First-principles data

Experimentally, AlN (P63mc) has a volume of 10.43 Å³/atom (diffraction).
Q: What does PBE+D2 give for B1 AlN?
A: The volume is 8.3 Å³/atom.

Q: What does PET-MAD-S 1.6 (machine-learned potential) give for MgScS2I (I-4m2) (+0.75% biaxial strain in the (001) plane)?
A: The energy relative to the unstrained cell is 0.549 meV/atom and the mean in-plane stress, positive in tension is 0.328 GPa.

Task: estimate the MACE-MPA-0 (machine-learned potential) result for trigonal Si4C3Ge (#156) (remark: doubtful: it includes the strain energy of another functional's geometry).
Answer: energy of formation 0.01 eV/atom

Task: estimate the PET-MAD-S 1.6 (machine-learned potential) result for Al6P5As (P3m1).
Answer: volume 20.9 Å³/atom

Q: What does DFT-PBEsol give for tetragonal Pb2HfTiO6 (#123)?
A: The energy of formation is -2.51 eV/atom.

Task: estimate the HSE06@PBE result for β-Ge3N4 (#176) (initial space group P63/m).
Answer: computed smallest direct gap 3.599 eV

Q: What does PET-OMat-S (machine-learned potential) give for C15 ZrMo2 (#227) (ε_biax = -0.8% in the (001) plane)?
A: The energy relative to the unstrained cell is 1.584 meV/atom and the mean in-plane stress, positive in tension is -1.759 GPa.

Task: estimate the DFT-PBE result for CuAu-ordered Ga2AsSb (P-4m2) (Pm order with 67% unlike pairs).
Answer: volume 26.8 Å³/atom

Q: What does DFT (LDA) give for tetragonal SrSnHf2O6 (#123)?
A: The computed smallest direct gap is 3.007 eV.

In experiments on LiCl (Fm-3m), the formation enthalpy is -408.4 kJ/mol (cubic, 298 K).
Task: estimate the r²SCAN+D4 result for rock-salt LiCl (Fm-3m).
Answer: energy of formation -2.12 eV/atom

Q: What does DFT-PBE give for trigonal ScInGa2O6 (#164) (-3% biaxial strain in (10-10), no Poisson relaxation)?
A: The energy relative to the unstrained cell is 27.31 meV/atom and the mean in-plane stress, positive in tension is -13.30 GPa.

Q: What does WC give for monoclinic BaLaPd4As4 (#12)?
A: The computed band gap is 0.00 eV.